[BEEF-vdW] hexagonal lanthanum bromide: theoretical electronic band gap = 2.56 eV; vs measured: optical gap = 5.4 eV (10 K, synchrotron luminescence excitation spectra)
[PBE0] bcc chromium: Cr spin moment = 3.18 Bohr magnetons; vs measured: ordered moment = 0.59 μB (bcc, spin-density-wave antiferromagnet, for Cr)
[DFT-PBE] wurtzite CdS in P63mc: ΔE_f = -0.66 eV/atom; vs measured: formation enthalpy = -161.9 kJ/mol (single crystal, 298 K)
[r2SCAN+D3] pyromorphite (lead chlorophosphate): ε_∞ = 4.13
[revPBE] monoclinic Tl2SnS3 (thallium tin sulfide) in C2/m, #12: ΔE_f = -0.40 eV/atom
[revPBE+D3] half-Heusler TiNiSb: a = 5.835 angstrom; vs measured: a = 5.872 Å (diffraction)
[r2SCAN0] Sr2(VO)3(SeO3)5 in Pnma: a = 16.799 angstrom, unit cell dimension b = 10.610 angstrom, length of lattice vector c = 9.020 angstrom; vs measured: a = 16.921, b = 10.644, c = 9.059 Å (293 K, diffraction, on the paper's own axes)
[revPBE] CsCl-type iron monoaluminide: bulk modulus = 140 GPa; vs measured: bulk modulus = 152 GPa (B2)
[DFT-HSE06] monoclinic Ba2ZnV2O8 (barium zinc vanadium oxide) in P21/c, #14, single point on the r2SCAN geometry: theoretical electronic band gap = 5.14 eV
[LC-ωPBE] monoclinic zirconium triselenide in P21/m, #11, structure relaxed with r2SCAN+rVV10: theoretical electronic band gap = 5.52 eV; vs measured: optical gap = 1.25 eV (ZrSe3 type)
[DFT (LDA)] orthorhombic lithium metasilicate in Cmc21, #36: ΔE_f = -2.83 eV/atom; vs measured: formation enthalpy = -1649.5 kJ/mol (orthorhombic, 298.15 K)
[HSEsol] orthorhombic silver tungstate in Pnn2, #34 (remark: the highest polar mode's): TO(Γ) frequency = 938 1/cm
[LC-ωPBE] Pb2NbO2(SeO3)2Cl in P21, on the r2SCAN structure: theoretical minimum direct band gap = 9.03 eV
[LAK] hexagonal InGaO3 in P63/mmc, #194, single point on the r2SCAN geometry: theoretical minimum direct band gap = 2.74 eV; vs measured: InGaO3 (β-Ga2O3 type, C2/m): band gap = 3.3 eV (approximate)
[r2SCAN+D4] orthorhombic Ba2In2Se5 (barium indium selenide) in Pbca, #61: ΔE_f = -1.52 eV/atom
[DFT (LDA)] trigonal lithium niobate: ε_∞ = 5.56; vs measured: electronic permittivity = 4.5 (single crystal, at 1060 nm, square of refractive index at 1.06 um)